{"compound": "Cd7P2O4S6F4", "space_group": "P-4, #81", "method": "G0W0 from r2SCAN", "theoretical band gap by G0W0 [eV]": 2.78}
{"compound": "Ca4Be3(SeO4)F12", "space_group": "P-4m2", "method": "a hybrid's calculation of manganese's light (HSE06 ΔSCF on r2SCAN+U's structure, scaled to measurement)", "energy of Mn²⁺'s emission [eV]": 2.68}
{"compound": "Ta3PtGa2C", "space_group": "Fd-3m, #227", "method": "r2SCAN", "net moment [μB/atom]": 0.00}
{"compound": "Ba2RuTaO6 (211) surface", "space_group": "Fm-3m, #225", "method": "r2SCAN", "work function [eV]": 3.83}
{"compound": "Bi2O2Se", "space_group": "I4/mmm, #139", "system": "point defect V_Se[0]", "method": "r2SCAN", "change of the net moment by a vacancy [μB]": 0.00}
{"compound": "Hf3MoTe3O2F16", "space_group": "C2, #5", "method": "DD-r2SCANH with spin-orbit coupling", "theoretical band gap [eV]": 3.78}
{"compound": "Na2Cu2MgZnTe4", "space_group": "Pm, #6", "method": "r2SCAN", "electronic permittivity by r2SCAN": 6.86}
{"compound": "Ti2SbTe2 (0001) surface", "space_group": "P63/mmc, #194", "method": "r2SCAN", "work function [eV]": 4.88}
{"compound": "SrLaMgAsO6", "space_group": "R3, #146", "system": "point defect V_O[0]", "method": "r2SCAN", "change of the net moment by a vacancy [μB]": 0.00}
{"compound": "ZnGeO3", "space_group": "Pbam", "method": "r2SCAN+rVV10", "energy of formation [eV/atom]": -1.68}
{"compound": "LiLu2AgO4", "space_group": "P2/m, #10", "method": "r2SCAN+rVV10", "energy of formation [eV/atom]": -2.80}
{"compound": "angelellite (Fe4O3(AsO4)2)", "method": "r2SCAN+U", "volume [Å³/atom]": 11.2, "experimental value": "volume = 11.08 Å³/atom (diffraction)"}
{"compound": "Pb2Sc4TiO12", "space_group": "P-1", "method": "r2SCAN", "energy of formation [eV/atom]": -2.82}
{"compound": "Ca2AgN", "space_group": "Cmcm", "method": "r2SCAN", "density [g/cm³]": 4.16, "energy above competing phases [meV/atom]": -4, "cohesive energy [eV/atom]": 3.66, "states at Fermi level [per eV per atom]": 0.12}
{"compound": "Rh3Si", "space_group": "I4/mcm, #140", "method": "r2SCAN", "energy of formation [eV/atom]": -0.52}
{"compound": "Rb4MgO3", "space_group": "P21/c, #14", "method": "r2SCAN+rVV10", "volume [Å³/atom]": 20.9}
{"compound": "NaBa3Cu2Se3F3", "space_group": "Pmmn", "system": "(302) surface", "method": "r2SCAN", "surface energy [J/m2]": 0.43}
{"compound": "LiCu2AsSe4", "space_group": "I-4, #82", "method": "the study of doping limits (r2SCAN, against HSE06's band edges)", "p-type doping limit above the valence-band top [eV]": -0.37, "n-type doping limit below the conduction-band bottom [eV]": -0.12}
{"compound": "HfSiSe", "space_group": "P-3m1, #164", "method": "r2SCAN+rVV10", "shear modulus [GPa]": 21, "Young's modulus [GPa]": 56}
{"compound": "K3GdBr6", "space_group": "P21/c, #14", "method": "r2SCAN", "shear modulus [GPa]": 6, "Young's modulus [GPa]": 15}
{"compound": "Th10Pt8Sn5", "space_group": "Fmm2, #42", "method": "r2SCAN", "energy of formation [eV/atom]": -1.03}
{"compound": "Cs3NaSe", "space_group": "Pm-3m, #221", "method": "r2SCAN+rVV10", "shear modulus [GPa]": 4, "Young's modulus [GPa]": 10}
{"compound": "CaB2C2", "space_group": "I4/mcm, #140", "method": "the study of doping limits (r2SCAN+rVV10, against HSE06's band edges)", "p-type doping limit above the valence-band top [eV]": -0.26, "n-type doping limit below the conduction-band bottom [eV]": -1.98}
{"compound": "NbNi6IrPt3ZnAl8", "space_group": "Imm2", "system": "(1110) surface", "method": "RPBE", "adsorption energy of C by RPBE [eV]": 2.39}
{"compound": "CsNaSe2", "space_group": "P63/mmc, #194", "method": "HSE06", "theoretical least direct gap [eV]": 1.49, "theoretical band gap with spin-orbit coupling [eV]": 1.34}
{"compound": "Li2MgSiTe4", "space_group": "I-4, #82", "method": "HSE06+D3", "net moment [μB/atom]": 0.00}
{"compound": "Mg2Cu3Ga", "space_group": "P4132, #213", "method": "r2SCAN", "density [g/cm³]": 5.89, "energy above competing phases [meV/atom]": -59, "cohesive energy [eV/atom]": 3.22, "states at Fermi level [per eV per atom]": 0.27}
{"compound": "SrSc2Se4", "space_group": "P2/m, #10", "system": "spin polarization neglected", "method": "HSEsol", "energy of formation [eV/atom]": -2.06}
{"compound": "IrIn31Sb32", "space_group": "Cm, #8", "method": "RPBE", "remark": "relaxed again to a volume 9% larger than its try's", "adsorption energy of H by RPBE [eV]": -0.58, "adsorption energy of CO by RPBE [eV]": -1.71, "adsorption energy of H less that of CO by RPBE [eV]": 1.13}
{"compound": "Mg6AsPN2", "space_group": "Imm2, #44", "method": "r2SCAN+rVV10", "density [g/cm³]": 3.19, "energy above competing phases [meV/atom]": 3, "cohesive energy [eV/atom]": 3.63}
{"compound": "c-Zr3N4", "space_group": "I-43d, #220", "method": "r2SCAN", "density [g/cm³]": 7.04, "energy above competing phases [meV/atom]": 61, "cohesive energy [eV/atom]": 6.92, "experimental value": "density = 7.15 g/cm³ (cubic (c-Zr3N4))"}
{"compound": "Al2Ge2TeO10", "space_group": "P42/mnm, #136", "method": "r2SCAN+rVV10", "net moment [μB/atom]": 0.00}